Task: estimate the HSE result for a (001)-oriented surface of SnTi2 (space group I4/mmm, no. 139) (13.5 Å thick layer) (remark: doubtful: it includes the strain energy of another functional's geometry).
Answer: surface energy 2.7 J/m2

Task: estimate the HISS result for Zn3Pd2Ti (space group P4mm, no. 99).
Answer: density of states within about 0.4 eV of the Fermi level 0.306 states/eV per atom, spin polarisation near the Fermi level 10.38 % and largest spin moment on one atom 0.974 μB

Q: What does r²SCAN+D4 give for HgAgSI (space group P2_12_12_1, no. 19)?
A: The volume is 29 Å³/atom.
Measurements on HgAgSI (Pmma) find a volume of 29.06 Å³/atom (diffraction).

Q: What does GGA-PBEsol give for a neutral Ni vacancy (next to 1 Ni and 11 Pt) in Pt13Ni3 (space group Amm2) (32-atom cell)?
A: The density of states within about 0.4 eV of the Fermi level is 1.492 states/eV per atom, the spin polarisation near the Fermi level is -18.11 %, the net spin moment of the cell is 8.568 μB and the largest spin moment on one atom is 0.858 μB.

Q: What does GGA-PBEsol give for a neutral Hf vacancy defect (3-fold site) in Hf4C3Ge (space group P6_3/mmc, no. 194) (48-atom host supercell)?
A: The density of states within about 0.4 eV of the Fermi level is 0.217 states/eV per atom.

Task: estimate the GGA-PBEsol result for a Mg-for-Na substitution (6-fold site) in Na3Fr2I5 (space group C2/m, no. 12) (on 1 of 9 sublattice sites) (remark: doubtful: the moment doesn't fit the electron count, so bands are partly filled on this k-mesh).
Answer: net spin moment of the cell 0.750 μB and largest spin moment on one atom 0.370 μB

Q: What does HSE give for a Ge-for-Cu substitution (site 2 of 2) in Cu3BaO4 (space group Cmmm, no. 65) (on 1 of 12 sublattice sites) (remark: doubtful)?
A: The calculated widest gap near the Fermi level is 0.869 eV, the calculated gap between filled and empty levels is 0.190 eV, the net spin moment of the cell is 5 μB and the largest spin moment on one atom is 0.651 μB.

Task: estimate the r²SCAN result for the (11-20) surface of NiAgF2 (space group R-3m) (5.8 Å film).
Answer: largest spin moment on one atom 1.740 μB

Task: estimate the r²SCAN result for the (11-20) surface of SrPdP (space group P63/mmc) (6.1 Å film).
Answer: surface energy 1.1 J/m2

Q: What does GGA-PBEsol give for a P-for-N substitution in SnSc3N2 (space group P6_3/mmc, no. 194) (on 1 of 12 sublattice sites)?
A: The substitution energy is 2.3 eV.

Q: What does SCAN+rVV10 give for an Au-for-Cu substitution in CuAg7 (space group Fm-3m, no. 225) (on 1 of 4 sublattice sites)?
A: The density of states within about 0.4 eV of the Fermi level is 0.257 states/eV per atom.

Q: What does Stillinger-Weber (force field) give for Zn2HgSSe2 (space group Imm2, no. 44)?
A: The lowest optical phonon at the zone centre (negative if imaginary) is 67.61 cm⁻¹.

Task: estimate the PET-OMat-S (machine-learned potential) result for Al2AgCo (space group Fm-3m, no. 225).
Answer: lowest optical phonon at the zone centre (negative if imaginary) 123.3 cm⁻¹

Task: estimate the r²SCAN+rVV10 result for Cl substituting for S (next to 2 Mo and 1 Nb) in NbMo3S3Se5 (space group Cm) (1 in 6).
Answer: density of states within about 0.4 eV of the Fermi level 0.200 states/eV per atom

Task: estimate the GGA-PBEsol result for a Pd-for-Hg substitution in stannite-type HgCu2GeS4 (on 1 of 4 sublattice sites).
Answer: substitution energy 0.3 eV

Q: What does GGA-PBEsol give for In3Hg2ZnBa6 (space group Immm, no. 71)?
A: The formation energy is -0.4 eV/atom.

Q: What does PBEsol+U give for Cu substituting for Si in Lu2SiO5 (space group P21/c) (1 in 4)?
A: The net spin moment of the cell is 2.999 μB and the largest spin moment on one atom is 0.946 μB.

Q: What does LDA give for Mg substituting for Ag in AgCu4Bi (space group F-43m) (1 in 4)?
A: The substitution energy is -0.8 eV.

Task: estimate the SCAN+rVV10 result for a Se-for-Te substitution (site 3 of 3) in Y8Sb3Te4 (space group C2/m, no. 12) (on 1 of 8 sublattice sites).
Answer: density of states within about 0.4 eV of the Fermi level 0.456 states/eV per atom

Task: estimate the GGA-PBEsol result for ordered Cd0.6Hg0.2Zn0.2S (space group R3m, no. 160).
Answer: lowest optical phonon at the zone centre (negative if imaginary) 22.88 cm⁻¹

Task: estimate the HSE result for a (100) thin film of Co2CaP2 (film thickness ~8 Å, plane indexed on the ordered lattice).
Answer: calculated band gap 0.0 eV

Q: What does GGA-PBEsol give for Fe5O8 (space group C2/m)?
A: The longitudinal speed of sound in a polycrystal is 7.131 km/s, the transverse speed of sound in a polycrystal is 3.398 km/s and the elastic Debye temperature is 538.7 K.

Task: estimate the r²SCAN result for a (110)-oriented surface of AlCuCoTa (space group P4mm, no. 99) (6.0 Å thick layer).
Answer: density of states within about 0.2 eV of the Fermi level 0.684 states/eV per atom

Task: estimate the r²SCAN result for a (10-10) film of Mg3Y2Au4 (about 8 Å thick (on the ordered crystal's own axes), with Pd for the outermost Au).
Answer: density of states within about 0.2 eV of the Fermi level 0.502 states/eV per atom

Task: estimate the r²SCAN result for a neutral Sn antisite on the Ge site (site 2 of 5) in ordered Sn0.1Si0.4Ge0.5 (space group Imm2, no. 44) (relative to the pure elements, supercell of 30 atoms).
Answer: formation energy 0.4 eV

Q: What does HISS+SOC give for a (11-20)-oriented surface of bismuth indate (space group R3c, no. 161) (11.7 Å thick layer)?
A: The electron affinity is 3.3 eV.

Q: What does r²SCAN give for the (001) surface of Ag2TlAsS4 (space group I222) (12.1 Å film)?
A: The electron affinity is 4.1 eV.

Task: estimate the PET-MAD-S 1.6 (machine-learned potential) result for Hf2PSe (space group R3m, no. 160).
Answer: volume 19 Å³/atom

Q: What does r²SCAN give for CaRuP (space group P4/nmm)?
A: The volume is 19 Å³/atom.

Task: estimate the GGA-PBEsol result for Ni2Co2Fe (space group R3m, no. 160).
Answer: elastic constant C13 106.8 GPa, elastic constant C33 417.1 GPa, elastic constant C44 68.95 GPa, largest spin moment on one atom 2.271 μB, Poisson's ratio (Hill average) 0.321 and longitudinal speed of sound in a polycrystal 5.915 km/s

Task: estimate the GGA-PBEsol result for a (110)-oriented surface of CoRb3H6 (space group Fm-3m, no. 225) (8.9 Å thick layer).
Answer: surface energy 0.4 J/m2

Q: What does r²SCAN give for a (11-20)-oriented surface of CuRhIrBa (space group R3m, no. 160) (8.7 Å thick layer) (remark: doubtful)?
A: The work function is 3.4 eV.